| Crystal | Symmetry | Method | V/N [Å3/atom] | experiment |
|---|---|---|---|---|
| IrZn2 | I4/mmm, No. 139 | r²SCAN+rVV10 | 13.4 | - |
| BaCu2GeO4 | I41/acd, No. 142 | r²SCAN+U | 16.0 | - |
| BaSr3Ti2Ge2O12 | P4/mmm, No. 123 | r²SCAN+rVV10 | 11.6 | - |
| ZnInPS | R3m, No. 160 | r2SCAN meta-GGA | 22.9 | - |
| barium diselenide | Cmce, No. 64 | HSE06+D3 | 32.6 | BaSe2 (C2/c): volume = 33.10 Å³/atom (diffraction) |
| SrOs3RhB4 | P2, No. 3 | r2SCAN meta-GGA | 12.9 | - |
| RaNbO3 | P63/mmc, No. 194 | HSE06 hybrid DFT | 15.0 | - |
| Sb12SiO20 | I23, No. 197 | HSE06 hybrid DFT | 14.9 | - |